ScIn2GaN4 in #12
functional: DFT-r2SCAN
lowest q = 0 optical phonon frequency ν_opt (minus sign if imaginary): 90.56 cm^-1
relative permittivity ε_r (electronic contribution, averaged over directions): 8.620
mean long-wavelength refractive index: 2.936

K2ScSbTe3S in #6, +2.4% strain applied along the [001] axis
functional: HSEsol
computed smallest direct gap: 1.944 eV

Pb2ZnSSe2 in #44
functional: r²SCAN+SOC
remark: doubtful: it includes the strain energy of another functional's geometry
ΔE_f: -0.51 eV atom⁻¹

Cs2AuAs in Cmcm, +0.75% biaxial strain in the (001) plane
functional: DFT-r2SCAN
ΔE vs. the undeformed cell: 0.462 meV/atom
mean biaxial stress (tension positive): 0.263 GPa

CdS (cadmium sulfide) in #136, uniaxially strained by -3.6% along [110], zero transverse strain
functional: r²SCAN+D4
remark: without LO-TO splitting
maximum zone-center phonon frequency (no LO-TO splitting): 331 cm^-1
experiment: CdS (F-43m): highest zone-centre phonon 246 cm⁻¹ (film, 4.1 nm, 100 K, in situ resonant Raman)

BaAlGaSe4 in #40, -1.5% strain applied along the [001] axis
functional: DFT-r2SCAN
lowest q = 0 optical phonon frequency ν_opt (minus sign if imaginary): 33.02 cm^-1
relative permittivity ε_r (electronic contribution, averaged over directions): 5.018
mean long-wavelength refractive index: 2.240

SrGa2O4 (strontium gallate) in #5
functional: DFT-PBEsol
average electron effective mass: 0.35 m_e

Cs2AlCl5 in #123
functional: PET-MAD-S 1.6 (machine-learned potential)
modulus of rigidity (Hill average): 8.45 GPa
polycrystalline Young's modulus (Hill): 20.84 GPa
elastic constant C11: 23.02 GPa
elastic constant C12: 1.76 GPa
elastic constant C13: 8.83 GPa
elastic constant C33: 40.49 GPa